Calculated properties

PBEsol run on TiZrGeSi3 in C2, (001)-plane biaxial strain: -2% finished: electronic DOS in a window of about ±0.2 eV centered on the Fermi energy = 0.342 states/eV per atom
PET-MAD-S 1.6 (machine-learned potential) run on In3Ag3Zn2 in P-6m2 finished: mean atomic volume = 19.2 Å^3/atom
HSE06@PBE run on germanous oxide, freestanding sheet finished: VBM depth below vacuum = 6.47 eV
r²SCAN run on Ca2ZrRuO6 in P4/mmm finished: computed electronic band gap = 0.00 eV
PBE+U run on V3CsF10 in Pmma finished: magnetic moment per atom = 0.00 Bohr magnetons per atom
r²SCAN+D3(BJ) run on β-elemental tin in I41/amd finished: electronic DOS in a window of about ±0.2 eV centered on the Fermi energy = 0.433 states/eV per atom, mean Fermi velocity ⟨vF⟩ = 13.54 10⁵ m/s
LDA run on PdRb2Te2 in Immm, (001)-plane biaxial strain: -1.5% finished: unit-cell parameter a = 3.906 angstrom, length of lattice vector b = 7.716 angstrom, lattice parameter c = 10.54 angstrom, ρ_calc = 5.570 g cm⁻³, ⟨dNN⟩ = 2.988 angstrom, minimum distance from Pd to its nearest neighbors = 2.598 angstrom
PBE run on Al9Ir2 in P21/c, -3.6% [001] uniaxial strain finished: unit-cell parameter a = 6.438 angstrom, length of lattice vector b = 6.522 angstrom, lattice parameter c = 8.449 angstrom, ρ_calc = 5.894 g cm⁻³, ⟨dNN⟩ = 2.525 angstrom, minimum distance from Ir to its nearest neighbors = 2.453 angstrom [lab value: Al9Ir2 (P21/c): a = 6.378 Å (X-ray diffraction, on the paper's own axes)]
PBE run on CuCo2 in I4/mmm finished: mean atomic volume = 11.3 Å^3/atom
optB88-vdW run on ordered Ge0.25Sn0.75C in R3m finished: mean atomic volume = 16.4 Å^3/atom
r²SCAN+rVV10 run on PtHfSe4 in P-3m1 finished: computed Eg^dir = 1.182 eV
PBE run on In2PBi in R3m finished: electronic DOS in a window of about ±0.2 eV centered on the Fermi energy = 0.185 states/eV per atom, mean Fermi velocity ⟨vF⟩ = 3.719 10⁵ m/s
PBE+D3 run on bismuth tellurium chloride, freestanding sheet (remark: doubtful) finished: VBM depth below vacuum = 6.00 eV
PBE run on KNa2Se3 in Amm2, constrained to the Na2KS3 lattice finished: computed electronic band gap = 0.00 eV
MACE-MPA-0 (machine-learned potential) run on NiPtPd2Fe4 in C2/m finished: ΔHf = -0.08 eV/atom
PBEsol run on V4SrCs2O12 in P4/mmm, +3% [001] uniaxial strain finished: harmonic mean of the directional hole effective masses = 3.126 m_0, strain-induced change in total energy = 2.803 meV per atom, uniaxial stress (tension positive) = 1.777 GPa